{"compound": "AgRhF₆", "space_group": "R3̄", "method": "SevenNet-0 (machine-learned potential)", "remark": "doubtful: it relaxed to a cell whose proportions differ from the given one's by over 8%", "cell volume per atom [Å³/atom]": 15.4}
{"compound": "C3Si5", "space_group": "Pmm2", "method": "PET-OMAD-S (machine-learned potential)", "formation energy [eV per atom]": 0.46}
{"compound": "CuFe₂Ba₃O₈", "space_group": "Pmmm", "system": "using the Sr₃Fe₂CuO₈ cell parameters", "method": "HSE", "theoretical electronic band gap [eV]": 0.00}
{"compound": "Ag₂MgF₈", "space_group": "I422", "method": "r²SCAN", "remark": "doubtful: two programs disagree under PBEsol", "reflectance R at λ = 589 nm [%]": 17.31, "k (589 nm)": 0.438}
{"compound": "PbAlAgO₄", "space_group": "I4̄", "method": "MACE-MPA-0 (machine-learned potential)", "cell volume per atom [Å³/atom]": 17.3}
{"compound": "GaLaCaGe", "space_group": "Amm2", "method": "PET-OMat-S (machine-learned potential)", "remark": "without LO-TO splitting", "ω_max(Γ) [cm^-1]": 189}
{"compound": "Pb₂BaTe₂Se", "space_group": "Immm", "system": "using the SrPb₂Te₂Se cell parameters", "method": "HSE", "theoretical smallest direct gap [eV]": 1.787}
{"compound": "C₁₈H₁₀F₆", "space_group": "P1̄", "system": "at p = 4 GPa", "method": "r²SCAN+D3(BJ)", "cell volume per atom [Å³/atom]": 8.4, "experiment": "C18H10F6 (P-1) at ambient pressure: volume 10.45 Å³/atom (183 K, diffraction)"}
{"compound": "Fe₃W₂Si", "space_group": "P6₃/mmc", "system": "uud spin arrangement", "method": "r²SCAN", "remark": "doubtful", "energy relative to the FM-initialized state [meV per Fe atom]": 274.7}
{"compound": "MgAl2O4", "space_group": "Cmcm", "method": "rMGGAC", "conduction-band effective mass [mₑ]": 0.38}
{"compound": "B₅P₂BiSb₂", "space_group": "R3m", "method": "PET-OMat-S (machine-learned potential)", "remark": "without LO-TO splitting", "ω_max(Γ) [cm^-1]": 759}
{"compound": "Cu₂PdCo₂", "space_group": "C2/m", "system": "uud spin arrangement", "method": "OFR2", "net magnetization [μ_B/atom]": 0.30}
{"compound": "SiGe", "space_group": "P-4m2", "system": "+1.5% biaxial strain in the (100) plane", "method": "r²SCAN-L", "energy at which optical absorption first reaches 10 per micrometre [eV]": 1.946, "reflectance R at λ = 589 nm [%]": 45.83, "index of refraction n for 589 nm light": 5.032, "k (589 nm)": 0.879, "index of refraction n for 193 nm light": 0.803, "k (193 nm)": 2.616}
{"compound": "VNaO₂", "space_group": "P2/c", "method": "r²SCAN", "net magnetization [μ_B/atom]": 0.00}
{"compound": "BiCaSeS", "space_group": "R3m", "method": "TPSS", "average DOS within approximately ±0.2 eV of the Fermi level [states/eV per atom]": 0.564, "⟨v_F⟩ [10⁵ m/s]": 4.055}
{"compound": "In₂PdMg₅", "space_group": "I4/mmm", "method": "optB88-vdW", "theoretical electronic band gap [eV]": 0.00}
{"compound": "Mo₂V₃Al₂", "space_group": "R3̄m", "method": "HSE12s", "average DOS within approximately ±0.2 eV of the Fermi level [states/eV per atom]": 0.522}
{"compound": "NbAu₃S₃Se", "space_group": "R3m", "method": "GGA-PBEsol", "cell volume per atom [Å³/atom]": 25.3}
{"compound": "GaAlCu₄O₇", "space_group": "P6₃/mmc", "method": "GGA-PBEsol", "remark": "doubtful", "formation energy [eV per atom]": -1.18}
{"compound": "Bi₆S₂Te₇", "space_group": "C2/m", "method": "SCAN+rVV10", "theoretical smallest direct gap [eV]": 0.373}
{"compound": "BiAuOSe", "space_group": "P4/nmm", "system": "using the AgBiOSe cell parameters", "method": "HSE", "theoretical electronic band gap [eV]": 0.52}
{"compound": "Al₄ScN₅", "space_group": "Immm", "system": "(001) biaxial strain, ε = -2.4%", "method": "HSE", "reflectance R at λ = 589 nm [%]": 15.94, "index of refraction n for 589 nm light": 2.329, "k (589 nm)": 0.000, "index of refraction n for 193 nm light": 2.740, "k (193 nm)": 0.594, "experiment": "Al0.8Sc0.2N (wurtzite, P63mc): refractive index 2.124 (film, at 1550 nm, in the basal plane, prism coupling)"}
{"compound": "GaIn₃P₃As", "space_group": "P3m1", "method": "GFN1-xTB (tight binding)", "cell volume per atom [Å³/atom]": 25.6}
{"compound": "Sn₂TiWS₈", "space_group": "C2/m", "method": "r²SCAN-L", "average DOS within approximately ±0.4 eV of the Fermi level [states/eV per atom]": 0.411}